Calculated properties

SrCaCu2Sb2 in P-3m1, -2% uniaxial strain along [0001]
functional: GGA-PBE
V/N: 24.8 Å3/atom

insoluble anhydrite (CaSO4), +1.6% axial strain along [100] at fixed cross-section
functional: HSE06@PBE
calculated minimum direct band gap: 8.537 eV

Li5PS4Cl2 in Amm2, no. 38, (001) biaxial strain, ε∥ = +1%, ε⊥ = 0
functional: r²SCAN
hole effective mass mh* harmonically averaged over directions: 1.554 m0
energy difference ΔE with respect to the unstrained lattice: 0.767 meV/atom
average in-plane normal stress (+ tensile, − compressive): 0.800 GPa

CsK2MnF7 in P4/mbm
functional: PBE+U
magnetic moment per atom: 0.27 μB/atom

HgGeNAs in P3m1, no. 156, keeping the HgSiNAs lattice
functional: GGA-PBE
lowest Γ-point phonon frequency excluding acoustic modes (imaginary reported as negative): 44.40 cm-1

LiAu2Sb2 in I4/mmm, at 1 GPa
functional: PET-OMat-S (machine-learned potential)
V/N: 24.7 Å3/atom

GaIn6P2As5 in R3m, no. 160
functional: GGA-PBEsol
a: 4.221 Å
length of lattice vector c: 72.47 Å
crystallographic density Dx: 5.325 g/cc
mean nearest-neighbour distance: 2.558 Å

Ta4CN in P31m, no. 157, biaxial ε∥ = -1%, (0001) plane
functional: GGA-PBEsol
a: 5.259 Å
length of lattice vector c: 9.882 Å
crystallographic density Dx: 15.78 g/cc
mean nearest-neighbour distance: 2.142 Å
shortest N–X distance (X in the first shell): 2.131 Å
longest N–neighbour distance in the first coordination sphere: 2.155 Å

Al6AgCo3Ru2 in P-3m1, no. 164
functional: GGA-PBE
magnetic moment per atom: 0.10 μB/atom

Cu3Pt in Pm-3m, no. 221, at 5 GPa
functional: GGA-PBEsol
V/N: 12.0 Å3/atom

Cu6WTa in P4/mmm, no. 123
functional: PET-OMat-S (machine-learned potential)
ΔEf: 0.32 eV/atom

SrHfO3 in Imma, -1% uniaxial strain along [100]
functional: AM05
V/N: 13.5 Å3/atom

SnZnPAs in R3m, no. 160
functional: WC
remark: doubtful: it includes the strain energy of another functional's geometry
ΔEf: -0.10 eV/atom

Ga3TeSeS, 2D sheet
functional: revPBE
calculated Eg: 1.83 eV

TaTiSi4 in Amm2, no. 38, biaxial ε∥ = +1.5%, (001) plane
functional: MACE-MPA-0 (machine-learned potential)
energy difference ΔE with respect to the unstrained lattice: 7.662 meV/atom
average in-plane normal stress (+ tensile, − compressive): 5.531 GPa

TiSiC2 in P3m1, no. 156, biaxial ε∥ = +3%, (0001) plane
functional: LDA
electron effective mass m*: 0.82 m0

SnHfMg2O6 in P4/mmm, no. 123
functional: GGA-PBEsol
ΔEf: -2.10 eV/atom

TaWRu3Co3 in P4mm
functional: revTPSS
calculated Eg: 0.00 eV

ordered Ta3Ge0.5Si0.5 in Pm-3, no. 200
functional: GGA-PBEsol
electronic DOS in a window of about ±0.2 eV centered on the Fermi energy: 1.040 states/eV per atom

ordered Sc0.875In0.125N in P2/m, no. 10, -3.6% axial strain in the [001] direction
functional: GGA-PBE
energy difference ΔE with respect to the unstrained lattice: 17.81 meV/atom
uniaxial tensile stress (negative in compression): -13.22 GPa

Na2S3 in Cmc21
functional: r²SCAN
crystallographic density Dx: 2.228 g/cc
mean nearest-neighbour distance: 2.409 Å
a: 6.907 Å
unit cell dimension b: 9.030 Å
length of lattice vector c: 6.794 Å
average distance from the Na site to its first coordination shell: 3.012 Å

TaSiC2 in P63mc, no. 186
functional: r²SCAN
electronic DOS in a window of about ±0.2 eV centered on the Fermi energy: 0.315 states/eV per atom

Al2YLaO6 in R32, no. 155, +2.4% axial strain along [0001] at fixed cross-section
functional: revPBE
electron effective mass m*: 1.32 m0

FeSi in Fm-3m
functional: GGA-PBE
remark: not the ground state
ΔEf: 0.31 eV/atom
measured: FeSi (P213): formation enthalpy = -18.8 kcal/mol (293 K, aluminium solution calorimetry)

Zn2SnGeN4 in Pc, -1% biaxial strain in the (010) plane
functional: GGA-PBE
V/N: 12.7 Å3/atom

calomel (HgCl), biaxial ε∥ = -2%, (100) plane
functional: LDA
remark: doubtful
hole effective mass mh* harmonically averaged over directions: 0.878 m0

BiSnSbS4, 2D sheet
functional: GGA-PBEsol
remark: doubtful
EA: 5.28 eV

BiInLi2S4 in C2/m, no. 12
functional: PET-MAD-S 1.6+D3(BJ) (machine-learned potential)
lowest Γ-point phonon frequency excluding acoustic modes (imaginary reported as negative): 69.31 cm-1

cubic perovskite TiBaO3, -2% axial strain in the [001] direction
functional: PET-MAD-S 1.6+D3(BJ) (machine-learned potential)
V/N: 12.5 Å3/atom
measured: unstrained TiBaO3 (Pm-3m): volume = 13.61 Å³/atom (diffraction)

In6TeS5, 2D sheet
functional: GGA-PBEsol
electron effective mass m*: 0.22 m0

Li2Sr2PAs in Pmm2
functional: PET-MAD-S 1.6 (machine-learned potential)
remark: without LO-TO splitting
maximum zone-center phonon frequency (no LO-TO splitting): 404 cm-1

Mo2Hf4BN in P-3m1, no. 164, at 4 GPa
functional: GGA-PBE
V/N: 15.7 Å3/atom